Calculated properties

At the HISS level, TaAlRu4 [F-43m] shows an average volume per atom of 15 Å³ per atom.
At the AM05 level, HfCuNiAl [P63mc] shows an average volume per atom of 14 Å³ per atom.
At the HLE17 level, tetragonal K$_2$CaCdSb$_2$ [P-4m2] (remark: doubtful) shows an orientationally averaged effective hole mass (harmonic average) of 0.494 m0.
At the rMS-RPBEl level, tetragonal MnRuAl [P4/nmm] shows an average volume per atom of 12 Å³ per atom.
At the MS1 level, rhombohedral BaHfS$_3$ [R-3c] shows a formation enthalpy of -2.0 eV atom⁻¹.
At the PET-OMat-S (machine-learned potential) level, triclinic Ca$_2$Sb$_2$O$_7$ [P-1] shows a polycrystalline shear modulus in the Voigt-Reuss-Hill approximation of 30.06 GPa, a Young's modulus (Voigt–Reuss–Hill average) of 79.48 GPa, a ν$_{VRH}$ of 0.322, a polycrystalline P-wave velocity of 5.197 km/s, a shear sound speed (polycrystalline) of 2.664 km/s and an elastic Debye temperature θ$_D$ of 356.1 K.
According to DFT-r2SCAN, rhombohedral Mg$_3$CdTeS$_3$ [R3m] (uniaxially strained by +0.5% along [11-20]) (remark: without LO-TO splitting) has an ω$_{max}$(Γ) of 318 cm⁻¹.
At the DFT-PBEsol level, triclinic Cu$_2$Hg$_2$Sc$_2$TeS$_5$ [P1] shows a softest optical mode frequency at q = 0 (negative if unstable) of 27.63 cm⁻¹.
According to DFT-PBEsol, rhombohedral CaRhZn$_2$ [R3m] has a softest optical mode frequency at q = 0 (negative if unstable) of 63.94 cm⁻¹, a phonon-limited in-plane resistivity ρ$_{ab}$ at 300 K of 21.42 uOhm cm, a c-axis electron-phonon resistivity at 300 K of 67.37 uOhm cm, an electron-phonon coupling constant λ of 0.554 and an electron MFP at 300 K of 5.511 nm.
According to DFT-PBEsol, tetragonal WRu$_2$Pt [P4/mmm] (remark: without LO-TO splitting) has an ω$_{max}$(Γ) of 211 cm⁻¹.
According to DFT-HSE06, Cs$_3$Bi$_2$Br$_9$ perovskite (+3% equibiaxial strain in (0001), other strain components zero) has a calculated minimum direct energy gap of 3.380 eV, a total energy per atom referenced to zero strain of 4.137 meV/atom and a mean biaxial stress (tension positive) of 0.484 GPa. As measured, unstrained Cs3Bi2Br9 (trigonal layered perovskite derivative, P-3m1) has an optical gap of 2.6 eV (powder, UV-vis diffuse reflectance).
At the DFT-r2SCAN level, hexagonal ScHfO$_2$ [P6$_3$/mmc] shows a theoretical density of 9.318 g/cm^3, an avg. NN distance r$_{NN}$ of 2.232 Å, a unit-cell edge length a of 3.025 Å, a c of 11.49 Å and a mean distance d$_{avg}$ of the 6 nearest atoms from the O site of 2.262 Å.
According to DFT-PBEsol, trigonal InGa$_2$N$_2$As [P3m1] (P = 10 GPa) (remark: without LO-TO splitting) has an ω$_{max}$(Γ) of 676 cm⁻¹.
At the PET-OMAD-S (machine-learned potential) level, cubic Mg$_4$PtAu$_3$Sb$_4$ [P-43m] shows a shear sound speed (polycrystalline) of 1.897 km/s and an elastic Debye temperature θ$_D$ of 226.4 K.
At the DFT-PBEsol level, rhombohedral ScC$_3$O$_6$H$_3$ [R3m] shows an average volume per atom of 8 Å³ per atom.
At the DFT-r2SCAN level, tetragonal MnNb$_2$Rh$_3$ [P4/mmm] (remark: not the ground state) shows an electronic DOS in a window of about ±0.2 eV centered on the Fermi energy of 0.790 states/eV per atom, a degree of spin polarisation around E$_F$ of 11.00 % and a largest atomic spin magnetic moment of 4.021 μB.
At the DFT-PBEsol level, orthorhombic GeCu$_2$O$_4$ [Fddd] (-1% isotropic strain within the (110) plane) (remark: doubtful: it relaxed to a cell whose proportions differ from the given one's by over 8%; without LO-TO splitting) shows an ω$_{max}$(Γ) of 730 cm⁻¹.
At the WC level, HfIr2B2 [I4/mmm] (on the lattice of HfCo2B2) shows a calculated band gap E$_g$ of 0.0 eV.
At the DFT-HSE06 level, tetragonal ordered Sn$_{0.5}$Ge$_{0.25}$Si$_{0.25}$ [P-4m2] (P = 4 GPa) shows a calculated minimum direct energy gap of 0.936 eV.
At the DFT-r2SCAN level, tetragonal LiMgLaPd$_2$ [I-4m2] (uniaxially strained by -0.8% along [100]) shows a calculated band gap E$_g$ of 0.0 eV.
At the PET-OMat-S (machine-learned potential) level, Fe7CoN2 [I4/mmm] (remark: without LO-TO splitting) shows an ω$_{max}$(Γ) of 650 cm⁻¹.
At the PBEsol+DMFT level, Mn7Pd [Im-3m] shows a calculated band gap E$_g$ of 0.0 eV.
According to DFT-r2SCAN, tetragonal Sc$_6$AlSn [P4/mmm] has a phonon-limited in-plane resistivity ρ$_{ab}$ at 300 K of 94.83 uOhm cm, a c-axis electron-phonon resistivity at 300 K of 107.6 uOhm cm, an electron-phonon coupling constant λ of 0.877 and an electron MFP at 300 K of 1.531 nm.
At the OFR2 level, trigonal SnSc$_4$Te$_7$ [P-3m1] shows an orientationally averaged effective hole mass (harmonic average) of 0.507 m0.